How well do first-principles methods describe NiRh2Se4 (C2/m)?

Volume. Calculations give 18.4 Å³/atom with DFT-r2SCAN and 18.03 Å³/atom with r²SCAN+rVV10. Experiment gives 17.75 Å³/atom (diffraction) and 17.74 Å³/atom (diffraction).